Computed values

Calculations on orthorhombic ZrNb3Si4 (space group Pmm2) with DFT-LDA yield a formation energy of -0.44 eV/atom.
With DFT (PBEsol), we obtain for cubic ordered In0.75Ga0.25P (space group P-43m) (-2% (001) biaxial strain) a hole effective mass (harmonic mean over directions) of 0.156 m_0, an energy difference ΔE with respect to the unstrained lattice of 6.231 meV per atom and an average in-plane stress (tensile positive) of -2.101 GPa.
With r2SCAN meta-GGA, we obtain for a two-dimensional structure of SnSO4 a CBM depth below vacuum of 3.51 eV.
Calculations on orthorhombic MnCoSi (space group Pnma) with MACE-MPA-0 (machine-learned potential) yield a formation energy of -0.48 eV/atom.
With DFT-LDA, we obtain for monoclinic Mo2ReS6 (space group Cm) (-4.5% (001) biaxial strain) a near-Fermi-level density of states (DOS, window half-width ≈ 0.2 eV) of 0.304 states/eV per atom.
With SevenNet-0 (machine-learned potential), we obtain for trigonal Y2AsTe2S (space group P-3m1) (remark: doubtful: it relaxed to a cell whose proportions differ from the given one's by over 8%) an elastic stiffness constant C44 of 42.12 GPa, a Poisson's ratio ν_H in the Hill approximation of 0.345, a longitudinal wave velocity of the polycrystalline aggregate of 4.383 km s⁻¹, a speed of sound (shear waves, polycrystal) of 2.131 km s⁻¹ and an elastic-constant Debye temperature T_D of 239.8 K.
Calculations on orthorhombic MoAl2B2 (space group Imm2) with DFT (PBE) (remark: doubtful: it includes the strain energy of another functional's geometry) yield a formation energy of 0.03 eV/atom.
With DFT (PBE), we obtain for cubic CSiO4 (space group F-43m) a CBM effective mass of 0.62 m_0.
With EAM (force field), we obtain for FePtNi2 (space group R-3m) a G_Hill of 51.86 GPa, a Hill-averaged Young's modulus of 140.6 GPa, an elastic stiffness constant C11 of 257.1 GPa, an elastic stiffness constant C12 of 132.9 GPa, an elastic stiffness constant C13 of 102.8 GPa and an elastic stiffness constant C33 of 268.9 GPa.
With PET-OMAD-S (machine-learned potential), we obtain for monoclinic ordered Ba0.5Ca0.5Si2 (space group P2/m) (ε_[010] = +2%, uniaxial) an atomic volume of 22.9 Å^3/atom.
With r2SCAN meta-GGA, we obtain for trigonal PbSi3 (space group P-3m1) a near-Fermi-level density of states (DOS, window half-width ≈ 0.2 eV) of 0.129 states/eV per atom.
With r2SCAN meta-GGA, we obtain for orthorhombic ordered Mo0.5W0.5O3 (space group Amm2) (under biaxial strain of +1.6% in the (001) plane, other dimensions fixed) (remark: doubtful) a hole effective mass (harmonic mean over directions) of 1.664 m_0.
With DFT (PBEsol), we obtain for rhombohedral NiZnTi2O6 (space group R3) a largest local spin magnetic moment μ_spin of 1.493 Bohr magnetons.
With DFT (PBEsol), we obtain for cubic Fe3GaB (space group Pm-3m) (ferromagnetically ordered) a magnetization M of 0.83 Bohr magnetons per atom.
With DFT (PBEsol), we obtain for orthorhombic ordered GeS1.5Se0.5 (space group Imm2) an atomic volume of 19.9 Å^3/atom.
With DFT (PBEsol), we obtain for CaBe2Ge2-type SrPt2As2 (-3% (001) biaxial strain) an atomic volume of 19.1 Å^3/atom.
Calculations on tetragonal SnCuO2 (space group P4mm) with rev-vdW-DF2 yield a formation energy of -0.96 eV/atom.
Calculations on monoclinic Sc2AlN3 (space group C2/m) (C2/m ordering, 44% unlike pairs) with DFT (PBEsol) yield an atomic volume of 10.2 Å^3/atom.
Calculations on anatase-type ZrO2 (-1% (001) biaxial strain) with r2SCAN meta-GGA yield an atomic volume of 14.3 Å^3/atom. When unstrained ZrO2 (P21/c) is measured, the volume is 11.72 Å³/atom (diffraction).
With CHGNet 0.3.0 (machine-learned potential), we obtain for RbGeI3 (space group Pm-3m) (at 2 GPa) an atomic volume of 39.1 Å^3/atom. Experimentally, RbGeI3 (Pm-3m) at ambient pressure has a volume of 43.07 Å³/atom (diffraction).
Calculations on tetragonal SiS2 with PET-OMat-S+D3(BJ) (machine-learned potential) yield a formation energy of -0.75 eV/atom. Experiment gives SiS2 (Ibam) a formation enthalpy of -250.6 kJ/mol (298 K).
Calculations on rhombohedral In2NP (space group R3m) with rSCAN yield a near-Fermi-level density of states (DOS, window half-width ≈ 0.2 eV) of 0.100 states/eV per atom.
With r2SCAN meta-GGA, we obtain for orthorhombic NbOTe (space group Cmmm) a calculated band gap of 0.00 eV.
Calculations on trigonal ordered W0.5Mo0.5S0.75Se1.25 (space group P3m1) (under an applied pressure of 8 GPa) with DFT-LDA yield an atomic volume of 17.0 Å^3/atom.
Calculations on alpha-LiAlO2 (-2.4% (0001) biaxial strain) with SevenNet-l3i5 (machine-learned potential) yield an energy difference ΔE with respect to the unstrained lattice of 14.44 meV per atom and an average in-plane stress (tensile positive) of -12.24 GPa.
Calculations on Nb2TiWS8 (space group Cm) with DFT (PBEsol) yield an average W-site bond length (6 nearest neighbors) of 2.400 Å.
With DFT (PBEsol), we obtain for fluorite-type CoSi2 (space group Fm-3m) a bulk modulus B of 195 GPa. In the lab, CoSi2 (Fm-3m) shows a bulk modulus of 158 GPa (298 K, 660 Å film on Si(100), from fitted C11 and C12, Brillouin scattering).
Calculations on delta-TiCu (ε_[100] = +3.6%, uniaxial) with r2SCAN meta-GGA yield an atomic volume of 14.0 Å^3/atom. As measured, unstrained TiCu (P4/mmm) has a volume of 14.08 Å³/atom (diffraction).
With DFT (PBEsol), we obtain for hexagonal Ba3C (space group P63/mcm) (lattice parameters set to Ba3N values) a mean nearest-neighbour distance of 2.710 Å and an average C-site bond length (6 nearest neighbors) of 2.710 Å.
Calculations on GaN (-1% (0001) biaxial strain) with AM05 yield an atomic volume of 11.3 Å^3/atom. In the lab, unstrained GaN (P63mc) shows a volume of 11.52 Å³/atom (diffraction).
With EAM (force field), we obtain for L12 Ni3Pt an atomic volume of 11.4 Å^3/atom.
Calculations on rhombohedral ordered PbZr0.5Ti0.5O3 (space group R3m) (ε_[0001] = -3%, uniaxial) with DFT (PBEsol) yield an atomic volume of 13.1 Å^3/atom.